DFT results

alpha-KHF2 (I4/mcm), (100) surface, 13.7 Å film by r2SCAN meta-GGA => theoretical smallest direct gap 7.825 eV
Hg<sub>3</sub>CdMgS<sub>5</sub> (Imm2), substitutional Ag impurity at the Hg site (AgHg) (site 3 of 3), with 16.7% silver by HSE06 hybrid DFT (remark: doubtful) => net spin moment of the cell 0.000 μB, largest spin moment on one atom 0.000 μB
Zr<sub>3</sub>HfSe<sub>4</sub>Te<sub>3</sub>S, 2D sheet by DFT (PBEsol) => mean distance to the nearest neighbour 2.666 Å, height between the outermost atoms 3.444 Å, lattice constant a 7.541 Å, lattice constant b 13.05 Å, mean distance from Hf to its 6 nearest neighbours 2.704 Å, mean distance from Zr to its 6 nearest neighbours 2.743 Å
InTe (Fm-3m), neutral Te-on-In antisite, 32-atom cell, Te-rich by MACE-MPA-0 (machine-learned potential) => formation energy 0.17 eV
InBSb<sub>2</sub> (P3m1), (11-20) surface, film thickness 8.1 Å by DFT (PBEsol) => surface energy 0.20 J/m2
Ti<sub>2</sub>ZrHfO<sub>8</sub> (Imm2), substitutional Nb impurity at the Ti site (NbTi) (site 1 of 2), substituted fraction x = 1/6 by DFT (PBE) => net spin moment of the cell 0.998 μB, largest spin moment on one atom 0.234 μB
NaCl, (001) surface, film thickness 5.6 Å by CHGNet 0.3.0 (machine-learned potential) => surface energy 0.11 J/m2 [experiment: surface energy = 0.3 J/m² ((001) face, extrapolated to 0 K, cleavage or contact angle)]
NbCuO<sub>3</sub> (R-3c), (11-20) surface, film thickness 7.7 Å by DFT (PBEsol) => theoretical smallest direct gap 0.974 eV [experiment: bulk NbCuO3 (C2/m): smallest direct gap = 2.09 eV (powder, diffuse reflectance)]
wurtzite InP (P6<sub>3</sub>mc), (11-20) surface, film thickness 14.7 Å by HSE06@PBE => electron affinity 3.98 eV [experiment: InP (zinc blende, F-43m): electron affinity = 4.38 eV (300 K)]
sapphire (Al<sub>2</sub>O<sub>3</sub>) by PBE0@PBE => theoretical widest gap near the Fermi level 8.695 eV, theoretical gap between filled and empty levels 8.695 eV [experiment: band gap = 8.8 eV]
MnIr (P4/mmm), (110) surface, film thickness 9.2 Å by DFT-LDA (remark: doubtful) => work function 5.27 eV
trirutile ZnSb<sub>2</sub>O<sub>6</sub>, (100) surface, film thickness 7.0 Å by rev-vdW-DF2 (remark: doubtful: it includes the strain energy of another functional's geometry) => surface energy 1.17 J/m2
Sc<sub>2</sub>Y<sub>2</sub>Si<sub>3</sub> (P-6m2), (11-20) surface, film thickness 11.8 Å by r2SCAN meta-GGA (remark: doubtful: it includes the strain energy of another functional's geometry) => surface energy 1.08 J/m2
orthorhombic MgSiN<sub>2</sub>, neutral interstitial Mg (Mg<sub>i</sub>), pure-element reservoirs, 32-atom supercell by DFT (PBE) (remark: doubtful: it includes the strain energy of another functional's geometry) => formation energy 7.73 eV
Rh2CoNiTiAl3 (Amm2) by PET-OMat-S (machine-learned potential) => shear modulus (Hill average) 48.18 GPa, Young's modulus (Hill average) 132.1 GPa, highest zone-centre vibration of the computed cell 398.0 cm⁻¹, Poisson's ratio (Hill average) 0.371, longitudinal speed of sound in a polycrystal 5.748 km/s, transverse speed of sound in a polycrystal 2.605 km/s
Pt<sub>2</sub>KSe<sub>3</sub> (R-3m) by DFT-LDA (remark: doubtful: it includes the strain energy of another functional's geometry) => formation energy -0.61 eV/atom